Computed values

Formula, Symmetry, Case, experimental value, Functional, Remark, Result
PtPd, I41/amd, -, -, PET-OMAD-S (machine-learned potential), -, volume 14.7 Å³ per atom
In2GaBAlSb5, C2, -, -, r²SCAN, -, energy of mixing from In2Ga2AlSb5 and In2B2AlSb5 in the C2221 structure -7.942 meV/atom
trigonal AlIn2As2Sb, P3m1, "Si_Al center, 1 in 4", -, PBE+D3, doubtful: it includes the strain energy of another functional's geometry, substitution energy 1.43 eV
L12 Ag3Au, Pm-3m, -, -, PET-OMAD-S (machine-learned potential), -, volume 16.6 Å³ per atom
Bi2SbSe3, P-3m1, -, -, MS2, -, density of states within about 0.4 eV of the Fermi level 0.514 states/eV per atom
hexagonal GaInS2, P63mc, "2D form, 3 layers", -, r²SCAN+D3(BJ), doubtful, ionization potential 6.62 eV
tetragonal Zn2MgS2Se, I-4m2, "(100) slab, 8.0 Å film", -, HSE06@PBE, -, ionization potential 6.73 eV
monoclinic Sn3Si, Cm, -, -, vdW-DF-C09, -, density of states within about 0.4 eV of the Fermi level 0.096 states/eV per atom
monoclinic zirconium trisulfide, P21/m, -, "formation enthalpy -619.8 kJ/mol (powder, assessed value from Chemical Thermodynamics of Zirconium)", GGA-PBE, doubtful: it includes the strain energy of another functional's geometry, formation energy -1.26 eV per atom
cubic Fe4MgLiO8, F-43m, -, -, MACE-MPA-0 (machine-learned potential), not the ground state, volume 11.3 Å³ per atom
monoclinic ZnMg3Si4O12, C2, -, -, rigid-ion Morse (force field), -, shear modulus (Hill average) 57.10 GPa; Young's modulus (Hill average) 143.2 GPa; highest zone-centre vibration of the computed cell 1005 cm⁻¹; Poisson's ratio (Hill average) 0.254; longitudinal speed of sound in a polycrystal 7.226 km/s; transverse speed of sound in a polycrystal 4.148 km/s
monoclinic Si2GeO6, C2, -, -, GGA-PBEsol, -, mean distance from Ge to its 4 nearest neighbours 1.741 Å; mean distance from Si to its 4 nearest neighbours 1.628 Å
orthorhombic titanium orthosilicate, Cmmm, "(010) slab, 9.5 Å film", -, HSEsol, -, electron affinity 6.53 eV
HfTiO4, C2/m, "(100) surface, 10.0 Å film", -, MACE-MPA-0 (machine-learned potential), -, surface energy 1.09 J/m²
tetragonal silver iodide, -, "2D form, 2 layers", bulk AgI (cubic): band gap 2.8 eV, HSE06, -, calculated band gap 2.70 eV
monoclinic Ge2Sb4S3Te5, Pm, "2D form, 2 layers", -, rev-vdW-DF2, -, calculated band gap 0.00 eV
orthorhombic WMoTa2Ti4Si8, Amm2, -, -, GGA-PBE, doubtful: it includes the strain energy of another functional's geometry, formation energy -0.35 eV per atom
CuPt-type AgPt, -, -, -, GGA-PBE, -, density of states within about 0.2 eV of the Fermi level 0.397 states/eV per atom; mean Fermi velocity 8.473 10⁵ m/s
CdO, P42/mnm, "neutral O interstitial, 32-atom cell, O-rich", -, r²SCAN+D3(BJ)-ATM, -, formation energy 0.89 eV
Hf2Sn2Se3S5, P1, "As substituting for S (site 1 of 5), 1 in 10", -, r²SCAN+rVV10, doubtful: it includes the strain energy of another functional's geometry, substitution energy 2.99 eV
Ni2GeSi, -, "(001) slab, about 12 Å thick (on the ordered crystal's own axes), with Ti for the outermost Ge", -, GGA-PBE, -, mean distance to the nearest neighbour 2.314 Å; height between the outermost atoms 9.490 Å; distance from a replaced site to the nearest atom of the rest of the film 2.351 Å
monoclinic NiW2TiGe8, Pm, -, -, GGA-PBE, -, density of states within about 0.4 eV of the Fermi level 0.349 states/eV per atom
monoclinic zirconium titanate, C2/m, "(100) slab, 18.2 Å film", -, MACE-MPA-0 (machine-learned potential), -, surface energy 0.88 J/m²
rhombohedral NbSiC2, R3m, "In_Si center, 1 in 7", -, PET-MAD-S 1.6 (machine-learned potential), -, substitution energy 1.67 eV